DFT results

Q: What does DFT (r2SCAN) give for Ra2LaOsO6 (#225) (+3% (001) biaxial strain)?
A: The theoretical density is 8.525 g/cm³, the avg. NN distance rNN is 2.247 Å, the min. Os–1NN distance is 1.968 Å, the maximum first-shell Os–neighbour separation r_max is 2.016 Å and the lattice strain Δd/d0 of the (001) planes is -1.564 %.

Task: estimate the PET-MAD-S 1.6 (machine-learned potential) result for Mg3Al2P4 (C2/c) (at 6 GPa).
Answer: mean atomic volume 18 Å^3/atom

Task: estimate the LMBJ result for S2As2O9 (#14) (remark: doubtful).
Answer: harmonic mean of the directional hole effective masses 2.872 m0

Q: What does hybrid DFT (HSE06) give for zinc-blende BeS (F-43m) (-0.75% biaxial strain in the (111) plane)?
A: The conduction-band effective mass is 0.35 m0.

Task: estimate the hybrid DFT (HSE06) result for Ga2B4As3Sb3 (#156).
Answer: formation enthalpy 0.1 eV/atom

Task: estimate the r2SCAN+rVV10 result for Nb4Te5S3 (#8).
Answer: theoretical band gap 0.0 eV

Q: What does DFT-PBEsol give for W2RhNi8 (#12)?
A: The wavenumber of the lowest-lying optical phonon at the Brillouin zone centre (negative if imaginary) is 120.8 cm⁻¹.

Q: What does HSEsol give for C4H4TlI3N2 (#2) (under an applied pressure of 4 GPa)?
A: The theoretical smallest direct gap is 2.293 eV.

Q: What does r2SCAN+D3(BJ) give for MgBe2Zn3Te6 (#156)?
A: The theoretical band gap is 2.2 eV.

Q: What does PBE0@PBE give for β-BeO ((001)-plane biaxial strain: +1%, cell clamped out of plane)?
A: The theoretical band gap is 9.6 eV.
In the lab, unstrained BeO (wurtzite, P63mc) shows a band gap of 10.6 eV.

Q: What does r2SCANh give for ZnHfO3 (#148) (in the unit cell of ZnTiO3)?
A: The theoretical smallest direct gap is 5.905 eV.

Q: What does DFT (r2SCAN) give for PbGeTeO6 (#188)?
A: The formation enthalpy is -1.5 eV/atom.